{"formula": "SnO", "sg": "Pmn21", "case": "biaxially strained by -2% in the (010) plane", "xc": "DFT-LDA", "remark": "without LO-TO splitting", "highest-frequency Γ mode without LO–TO splitting [cm⁻¹]": 472}
{"formula": "cubic Cs3AlF6", "sg": "Fm-3m", "case": "+2% uniaxial strain along [111], other dimensions held", "xc": "DFT (PBEsol)", "remark": "without LO-TO splitting", "highest-frequency Γ mode without LO–TO splitting [cm⁻¹]": 539}
{"formula": "InGaAlP3", "sg": "P3m1", "xc": "DFT (PBE)", "remark": "without LO-TO splitting", "highest-frequency Γ mode without LO–TO splitting [cm⁻¹]": 421}
{"formula": "stage-1 LiC6", "case": "biaxially strained by +3% in the (0001) plane", "lab value": "unstrained LiC6 (P6/mmm): highest zone-centre phonon = 1595 cm⁻¹ (Raman)", "xc": "GFN1-xTB (tight binding)", "remark": "without LO-TO splitting", "highest-frequency Γ mode without LO–TO splitting [cm⁻¹]": 1188}